[PET-OMAD-S+D3(BJ) (machine-learned potential)] Hf3ZrO8 (C2/m), -1% biaxial strain in the (001) plane: volume per atom = 12.2 Å³ per atom
[PBE+D3(BJ)] MoReS3Se (P-6m2): volume per atom = 17.5 Å³ per atom
[DFT (LDA)] Li2TaNbN4 (C2/m): volume per atom = 10.0 Å³ per atom
[rVV10] Al2B2N3As (Pmm2), at 2 GPa: volume per atom = 13.5 Å³ per atom
[DFT-PBE] InGaAl2Sb4 (Pm): volume per atom = 31.6 Å³ per atom
[DFT-PBE] GaAlAs2 (P3m1): volume per atom = 23.8 Å³ per atom
[PBE+D3(BJ)] AlCl3 (C2/m), -2.25% biaxial strain in the (001) plane: volume per atom = 21.5 Å³ per atom [lab value: unstrained AlCl3 (C2/m): volume = 22.09 Å³/atom (diffraction)]
[RPBE] B1 InN, +0.8% biaxial strain in the (001) plane: volume per atom = 13.6 Å³ per atom [lab value: unstrained InN (P63mc): volume = 15.39 Å³/atom (diffraction)]
[EAM (force field)] Au3Ag2Cu2Al2 (P3m1): volume per atom = 16.1 Å³ per atom
[MACE-MPA-0 (machine-learned potential)] In6PAs5 (Cm): volume per atom = 29.1 Å³ per atom
[DFT-PBE] SnGe2S3 (P-3m1): volume per atom = 21.6 Å³ per atom
[DFT-r2SCAN] Li2MgCd (P63/mmc): volume per atom = 21.3 Å³ per atom
[PET-OMAD-S+D3(BJ) (machine-learned potential)] ScTaO4 (P-4m2), at 2.5 GPa: volume per atom = 10.1 Å³ per atom
[DFT-PBE] B20 RuGe (P213), at 1.5 GPa: volume per atom = 14.5 Å³ per atom
[PET-OMat-S (machine-learned potential)] cubic diamond (C), -0.5% biaxial strain in the (111) plane: volume per atom = 5.7 Å³ per atom [lab value: unstrained C (Fd-3m): volume = 5.67 Å³/atom (323 K, diffraction)]
[rev-vdW-DF2] BiSb3Se3Te3 (R3m), at 4.5 GPa: volume per atom = 27.7 Å³ per atom
[DFT-PBE] Cd4SeTe3 (P3m1), +1% biaxial strain in the (0001) plane: volume per atom = 35.6 Å³ per atom
[rigid-ion Morse (force field)] Sc2GeSiO7 (C2/m), C2/m order with 100% unlike pairs: volume per atom = 12.1 Å³ per atom
[DFT-PBEsol] zinc-blende CdSe (F-43m), +0.75% biaxial strain in the (111) plane: volume per atom = 28.5 Å³ per atom [lab value: unstrained CdSe (P63mc): volume = 28.05 Å³/atom (diffraction)]
[LAK] Ba2TiSnO6 (P4/mmm), +1.5% uniaxial strain along [110]: volume per atom = 13.9 Å³ per atom
[DFT-PBEsol] KLaHfNbO6 (F-43m): volume per atom = 13.3 Å³ per atom
[GFN1-xTB (tight binding)] B8N7P (Fmm2): volume per atom = 9.8 Å³ per atom
[DFT-r2SCAN] HfGeSi2O8 (P3m1), at 3 GPa: volume per atom = 20.2 Å³ per atom
[revPBE+D3] Mg6CdZnO8 (Cmmm): volume per atom = 10.2 Å³ per atom